DFT results

UPt3Be2 (P6/mmm, #191) was studied in DFT (PBE), where its magnetization M equals 0.00 Bohr magnetons per atom.

Within DFT (PBE), Zr3GeB4 (P-6m2) is found to have a V/N of 12.6 Å^3/atom.

LiCaSbO4 (P2/m) was studied in r2SCAN meta-GGA, where its E_form equals -2.26 eV/atom.

SrMgPt (Pnma, #62) was studied in r2SCAN meta-GGA, where its mass per unit volume equals 7.07 g/cc, its decomposition energy (negative if stable) equals -47 meV atom⁻¹, its cohesive energy of the solid equals 3.86 eV/atom and its DOS at the Fermi level equals 0.31 per eV per atom.

Within r2SCAN meta-GGA, UPS (P4/nmm, #129) is found to have a V/N of 20.0 Å^3/atom. As measured, it has a volume of 19.34 Å³/atom (diffraction).

CsPt4Si4 (I4/m, #87) was studied in r2SCAN meta-GGA, where its calculated energy gap equals 0.00 eV.

L21 ScNi2Sn was studied in BEEF-vdW, where its E_form equals -0.55 eV/atom.

Within r2SCAN+U, Cs3Co2TaO8 (P-3m1) is found to have a V/N of 17.8 Å^3/atom.

Within r2SCAN meta-GGA, Gd2Ga9 (P-62m, #189) is found to have a mass per unit volume of 7.18 g/cc, a cohesive energy of the solid of 3.40 eV/atom and a DOS at the Fermi level of 0.30 per eV per atom.

Within rev-vdW-DF2, Ti2Cl (P-3m1) is found to have an E_form of -0.78 eV/atom.

CsRbTe2 (P-6m2, #187) was studied in r2SCAN meta-GGA, where its V/N equals 51.5 Å^3/atom.

Within r2SCAN+U, KCrCl3 (P2_12_12_1, #19) is found to have an E_form of -1.73 eV/atom. When KCrCl3 (phase not stated) is measured, the formation enthalpy is -203.7 kcal/mol.

K2Se2 (P-62m, #189) was studied in r2SCAN+rVV10, where its V/N equals 33.8 Å^3/atom.

PrAgGa (Imm2, #44) was studied in r2SCAN meta-GGA, where its E_form equals -0.55 eV/atom.

RbNa(N3)2 (C2/m, #12) was studied in r2SCAN meta-GGA, where its calculated minimum direct band gap equals 4.50 eV.

Ca2Pt4CuSn (I4/mmm, #139) (without spin polarization) was studied in r2SCAN meta-GGA, where its E_form equals -0.59 eV/atom.